Calculated properties

Crystal	Space group	Case	Theory	Remark	Result	expt.
Sr₂Cs₂AsSb	P4mm	neutral Sr_Cs (14-fold site), 24-atom supercell	DD-RSH-CAM	-	maximum atom-resolved spin moment 0.043 Bohr magnetons	-
Cu₃AgPt	I4mm	neutral Hᵢ, 25-site supercell, all Δμ = 0 relative to the elemental phases	PET-OMat-S (machine-learned potential)	-	defect formation enthalpy ΔHf 0.2 eV	-
Pt3Pd3GeSi2	P3	neutral Ge-on-Pt antisite, 27-atom cell, from the pure elements	GGA-PBEsol	-	defect formation enthalpy ΔHf 2.6 eV	-
Zn₃Mg₄O₇	I4/mmm	-	SevenNet-0+D3(BJ) (machine-learned potential)	-	stiffness matrix element C44 90.01 GPa; νH 0.285	-
GaCu₃CdMg	P6₃mc	-	GGA-PBEsol	-	mean atomic volume 14 Å^3/atom	-
Hf2WTiO8	Pm	Cl substituting for O (site 6 of 8), 1 in 16	r²SCAN	doubtful	substitution energy E_sub 3.5 eV	-
AgRbO₂	C2/c	-	HSE	-	length of lattice vector a 7.008 Å; b-axis lattice constant 9.256 Å; c-axis lattice parameter 5.808 Å; density 4.195 g/cm^3; mean nearest-neighbour distance 2.203 Å; ∠(a, c) of the conventional cell 108.7 deg	-
K₂S₂O₅	P2₁/m	-	GGA-PBEsol	-	mean atomic volume 18 Å^3/atom	volume 17.50 Å³/atom (diffraction)
Ni3AgAl4	Im-3m	-	HSE	-	electronic density of states near the Fermi level (within about 0.4 eV) 0.291 states/eV per atom; energy of mixing ΔE_mix (reference states: NiAl and AgAl, both in space group Pm3̄m) 59.40 meV/atom	-
LuSbI₆	C2	atomically thin sheet, N = 2 layers	r²SCAN+D3(BJ)	-	cleavage energy Ecl 0.2 J/m^2	-
AlB3PSbAs2	Cm	-	r²SCAN	-	electronic density of states near the Fermi level (within about 0.4 eV) 0.042 states/eV per atom; energy of mixing ΔE_mix (reference states: AlB₃PAs₃ and AlB₃PSb₃, both in space group Pm) -4.880 meV/atom	-
AlPt₅ (100)	C2/m	film thickness 11.5 Å	r²SCAN+SOC	-	electronic density of states near the Fermi level (within about 0.2 eV) 0.761 states/eV per atom	-
AlYGe₂O₇	C2	neutral Va_Ge, 33-atom supercell	GGA-PBEsol	-	total spin moment per cell 4 Bohr magnetons; maximum atom-resolved spin moment 1.078 Bohr magnetons	-
HgNaCsF₆ (112̄0)	P312	film thickness 5.9 Å	HSE	doubtful: this k-mesh is coarse for a metal	VBM depth below vacuum 8.2 eV	-
CdZn5SeTe5	P3m1	-	r²SCAN	-	length of lattice vector a 4.316 Å; c-axis lattice parameter 21.30 Å	-
Rb (001)	I4/mmm	film thickness 10.7 Å	r²SCAN	-	E_surf 0.1 J/m^2	-
TiAg₂MgS₄	I4̄	-	PET-OMAD-S (machine-learned potential)	without LO-TO splitting	maximum zone-center phonon frequency (no LO-TO splitting) 404 cm-1	-
Zn₄Cu₂Y₃	C2/m	-	HSE03	-	calculated energy gap 0.0 eV	-
Zn₃Pt₁₂Nb	P4/mmm	neutral Nᵢ, 32-atom supercell	r²SCAN+SOC	-	electronic density of states near the Fermi level (within about 0.4 eV) 0.623 states/eV per atom	-
In3GaAl2P6	Pm	neutral P vacancy (site 2 of 6), 24-atom cell	TM	doubtful	total spin moment per cell 0.341 Bohr magnetons; maximum atom-resolved spin moment 0.047 Bohr magnetons	-
TaRuRhGa	I-4m2	-	PET-OMAD-S (machine-learned potential)	-	G_Hill 90.71 GPa; Young's modulus (Voigt–Reuss–Hill average) 240.6 GPa; stiffness matrix element C11 316.7 GPa; stiffness matrix element C12 178.2 GPa; stiffness matrix element C13 194.0 GPa; stiffness matrix element C33 311.2 GPa	-
Ta10Nb	C2/m	(001) surface, 21.3 Å film	r²SCAN	-	E_surf 2.8 J/m^2	-
AlCuV (001)	P4/nmm	film thickness 8.4 Å	DFT-LDA	doubtful: it includes the strain energy of another functional's geometry	E_surf 2.0 J/m^2	-
ZnMgSr₂ (112̄0)	R3m	film thickness 4.7 Å	v2-sregTM	-	work function φ 2.8 eV	-